Calculated properties

r²SCAN predicts that hexagonal VSi2 has an atomic volume of 12.5 Å^3/atom. In the lab, it shows a volume of 12.82 Å³/atom (diffraction).